* intermetallic LaAg₈In₃ (P3m1): r²SCAN absorption cross section per particle volume (C_abs/V) for a small sphere immersed in water, 400 to 700 nm 16 μm²/μm³, absorption cross section per particle volume (C_abs/V) for a small sphere immersed in water, 700 to 1350 nm 2.6 μm²/μm³
* rubidium mercury tin bromide Rb₂Hg₂SnBr₈ (C2/m), 119Sn Mössbauer parameters: r2SCAN+rVV10 isomer shift (IS) at the Sn site relative to CaSnO₃ or SnO₂ 4.19 mm/s, Sn quadrupole splitting -1.28 mm/s, Sn-site Vzz 15.5 ×10²¹ V/m², Sn quadrupolar asymmetry parameter ηQ 0.05
* intermetallic CaNi₉Zn₂ (P4/mbm): r²SCAN E_f -0.12 eV per atom
* sodium chromium selenide NaCr₅Se₈ (C2/m): r²SCAN E_VBM − E_VBM(opposite spin) 0.33 eV, fully spin-polarised energy range at the bottom of the conduction band 0.57 eV
* CuScS2 (Pnma): r²SCAN computed energy band gap 1.40 eV; vs experiment: CuScS2 (P3m1): band gap 2.05 eV (powder, diffuse reflection spectroscopy)
* scandium rhodium palladium antimonide ScRhPdSb (F4̄3m): r²SCAN 3d orbital population per Sc atom (occupied states) 1.8, occupied Sc 3d band center relative to the Fermi level -2.79 eV, 4d orbital population per Rh atom (occupied states) 8.6, occupied Rh 4d band center relative to the Fermi level -2.47 eV, 4d orbital population per Pd atom (occupied states) 9.4, occupied Pd 4d band center relative to the Fermi level -3.65 eV
* intermetallic CaNi (P6₃/mmc): r2SCAN+rVV10 Ca-site Vzz -1.05 ×10²¹ V/m², Ca quadrupolar asymmetry parameter ηQ 0.00, size of the Ca NMR quadrupolar coupling CQ 1.04 MHz, highest nuclear quadrupole resonance frequency of calcium 0.222 MHz
* intermetallic Sc₃Co₂Ni (P4/mmm): r²SCAN (remark: metallic, and in good metals electrons carry most of the heat) Pugh's ductility index (B/G) 1.69, longitudinal sound velocity vL 5.85 km/s, transverse sound velocity 3.37 km/s, average sound velocity 3.74 km/s, Debye temperature θD 446 K, theoretical minimum κL 1.1 W m⁻¹ K⁻¹